Calculated properties

| formula | space group | case | theory | remark | result | expt. |
|---|---|---|---|---|---|---|
| GeO2 | C2221 | - | PBE | - | calculated band-gap energy 3.13 eV | GeO2 (rutile, P42/mnm): band gap 4.68 eV |
| Co2PtNiSi4 | Pm | -1.5% biaxial strain in the (001) plane, other dimensions held | PBE | - | calculated band-gap energy 0.00 eV | - |
| CdI<sub>2</sub> | - | nanosheet | LDA | - | electron affinity χ 4.03 eV | - |
| HgTe | F-43m | - | PBEsol | - | mean atomic volume 34.6 Å³ per atom | volume 33.50 Å³/atom (diffraction) |
| Li<sub>2</sub>SbNbO<sub>6</sub> | R3 | - | PBE | - | ΔH<sub>f</sub> -2.09 eV per atom | - |
| ordered MoSe<sub>0.5</sub>Te<sub>1.5</sub> | P-6m2 | -3% biaxial (0001) strain at constant perpendicular cell length | rev-vdW-DF2 | doubtful: the gap is so narrow that the bands may be crossed or inverted | calculated min. direct gap 0.590 eV | - |
| SnGeSiN<sub>4</sub> | Pm | - | HSE06@PBE | - | calculated min. direct gap 3.008 eV | - |
| L12 Pt<sub>3</sub>Ga | - | - | PBE | - | ΔH<sub>f</sub> -0.44 eV per atom | formation enthalpy -165 kJ/mol, or -0.428 eV/atom (powder, direct synthesis calorimetry at 1373 K) |
| 2H-SiC | P63mc | started as wurtzite | SCAN | doubtful: it includes the strain energy of another functional's geometry | energy per atom referenced to the P3m1 structure 3.18 meV per atom | - |
| HfTi<sub>2</sub>CN<sub>2</sub> | P3m1 | using the HfZr<sub>2</sub>CN<sub>2</sub> cell parameters | optB88-vdW | - | calculated band-gap energy 0.00 eV | - |
| ordered In<sub>0.25</sub>Ga<sub>0.25</sub>Al<sub>0.5</sub>As<sub>0.25</sub>P<sub>0.5</sub>Sb<sub>0.25</sub> | Pm | - | MS2 | - | direction-averaged hole mass m<sub>h</sub> (harmonic mean) 0.230 m_e | - |
| Sb<sub>2</sub>AsPF | C2/m | (001) biaxial strain, ε = -1% | PBE+D3(BJ) | - | near-Fermi-level density of states (DOS, window half-width ≈ 0.2 eV) 0.163 states/eV per atom; strain energy 1.244 meV per atom; average in-plane stress (σ<sub>xx</sub> + σ<sub>yy</sub>)/2 (tensile > 0) -0.884 GPa | - |